CaZnCl4 (P2/m) was studied in r2SCAN meta-GGA (remark: doubtful: it includes the strain energy of another functional's geometry), where its E$_{form}$ equals -1.99 eV per atom.
Within PET-OMat-S (machine-learned potential), Ta$_5$VC$_6$ (#12) is found to have a lowest zone-centre optic mode frequency (negative when imaginary) of -67.99 cm-1.
Within PET-OMat-S (machine-learned potential), Si$_5$C$_3$ (#215) (+3% biaxial strain in the (001) plane, other dimensions held) is found to have a lowest zone-centre optic mode frequency (negative when imaginary) of 252.1 cm-1.
As measured, unstrained Si (Cmcm) has a smallest direct gap of 1.51 eV (single crystal, optical absorption). Within GFN1-xTB (tight binding), open-framework elemental silicon (Si24) (#63) (-3% biaxial strain in the (100) plane) is found to have a theoretical direct band gap of 0.362 eV.
In$_4$YAs$_3$N$_8$ (#156) (on the lattice of In4YSc3N8) was studied in HSE06 hybrid DFT, where its theoretical E$_g$ equals 0.00 eV.
As measured, unstrained TiO2 (anatase, I41/amd) has a highest zone-centre phonon of 639 cm⁻¹ (powder, Raman). Within PBEsol+D3(BJ), anatase (titanium(IV) oxide) (-2% biaxial strain in the (001) plane) (remark: without LO-TO splitting) is found to have a highest optical phonon frequency at Γ of 676 cm-1.
Within r2SCAN meta-GGA, SnNiF$_4$ (#15) is found to have a total magnetic moment per atom of 0.00 Bohr magnetons per atom.
Experiment gives Ir (Fm-3m) a volume of 14.15 Å³/atom (diffraction). Within rSCAN, fcc iridium (#225) is found to have a volume per atom of 14.2 Å3/atom.
Within PBE+D3(BJ), PbHgTe$_2$ (#160) (+3.6% biaxial strain in the (0001) plane, other dimensions held) is found to have a theoretical direct band gap of 0.587 eV.
A sheet of CuCl2 (+0.5% biaxial strain in its plane) was studied in DFT (PBEsol) (remark: doubtful), where its energy difference ΔE with respect to the unstrained lattice equals 0.215 meV per atom and its mean in-plane 2D stress (positive = tensile) equals 0.188 N/m.
Ti3Se4Te2 (P-3m1) was studied in LAK (remark: doubtful: it includes the strain energy of another functional's geometry), where its E$_{form}$ equals -0.94 eV per atom.
ordered GaP$_{0.625}$As$_{0.375}$ (#6) (+1.5% biaxial strain in the (100) plane, other dimensions held) was studied in GLLB-SC, where its theoretical direct band gap equals 1.432 eV.
PbTiNAs (#156) was studied in DFT (PBE), where its volume per atom equals 20.0 Å3/atom.
Within DFT (PBEsol), rutile-type PdF2 (P42/mnm) is found to have a theoretical E$_g$ of 0.00 eV.
SnWS$_5$ (#107) was studied in PET-MAD-S 1.6 (machine-learned potential), where its volume per atom equals 30.6 Å3/atom.
TaW$_3$ (#10) was studied in EAM (force field), where its Hill-averaged shear modulus G$_H$ equals 130.5 GPa, its E$_{VRH}$ equals 338.5 GPa, its isotropic Poisson ratio (VRH) equals 0.297, its polycrystalline longitudinal sound velocity equals 4.920 km/s, its shear sound speed (polycrystalline) equals 2.644 km/s and its elastic-constant Debye temperature T$_D$ equals 346.7 K.